DFT results

When Mo3S4Te2 [Cm] is calculated with MACE-MPA-0+D3(BJ) (machine-learned potential), the compression modulus is 65 GPa.

When Cl substituting for C in Nb2CN [P-6m2] (1 in 12) is calculated with r2SCAN, the density of electronic states g(E) within roughly 0.4 eV on either side of the Fermi level is 0.432 states/eV per atom.

When Ag [Fm-3m] is calculated with PBEsol, the average volume per atom is 17 Å3/atom. In experiments on Ag (Fm-3m), the volume is 17.05 Å³/atom (293 K, diffraction).

We ran PBE on the (001) surface plane of tetragonal W2Ni [I4/mmm, No. 139] (8.3 Å thick film) and found that its γ_surf is 3.3 J m-2.